According to rVV10, InGa3Te4 (space group P3m1) (remark: doubtful: the cell may not be fully relaxed) has a lattice constant c of 16.92 Å and a shortest bond length from In to its first coordination sphere of 2.660 Å.
At the PBE level, PdMoS4 (palladium molybdenum sulfide) (space group Imma, No. 74) shows a DOS near E_F (about ±0.4 eV) of 0.588 states/eV per atom.
According to LDA, Sc3InAlN5 (scandium indium aluminum nitride) (space group R3m, No. 160) has a formation enthalpy of -1.65 eV atom⁻¹.
At the PBEsol level, NaCl-type ZnSe shows a DOS near E_F (about ±0.2 eV) of 0.220 states/eV per atom, a ⟨v_F⟩ of 4.815 10⁵ m/s and an energy difference ΔE with respect to the zincblende phase of 156.2 meV atom⁻¹.
According to HSEsol, Pb2ScNbO6 (lead scandium niobium oxide) (space group Pmm2, No. 25) has a computed E_g (direct) of 3.488 eV. When Pb2ScNbO6 (alloy, Pm-3m) is measured, the band gap is 3.2 eV (optical absorption edge).
According to PBEsol, Co2Pd intermetallic (space group Cmcm, No. 63) (moments aligned ferromagnetically) has a formation enthalpy of 0.08 eV atom⁻¹.
At the r2SCAN level, a two-dimensional structure of Cu2WS4 (copper tungsten sulfide) (+4% in-plane uniaxial strain perpendicular to the shortest lattice vector) (remark: doubtful) shows an effective mass of electrons of 1.27 m_e.
At the PBE0 level, KMnH3 (potassium manganese hydride) (space group Pm-3m, No. 221) (constrained to the RbMnH3 lattice) shows a computed band gap of 4.07 eV.
According to PBE, SnCs2GeI6 (space group P4/m, No. 83) (uniaxially strained by -2% along [001]) has a computed band gap of 0.49 eV. Experiment gives SnCs2GeI6 (alloy, R3m) a band gap of 1.5 eV (film, optical absorption).
According to PBE, HfMoN2 (hafnium molybdenum nitride) (space group P-6m2, No. 187) has a formation enthalpy of -0.91 eV atom⁻¹.
At the PET-OMAD-S (machine-learned potential) level, MgCd2ZnTe4 (space group Cm) (+1% biaxial strain in the (001) plane) shows a mean atomic volume of 32.7 A^3/atom.
According to HSE06@PBE, ZrWO5 (zirconium tungsten oxide) (space group Pmm2, No. 25) (P = 10 GPa) has a computed band gap of 2.53 eV.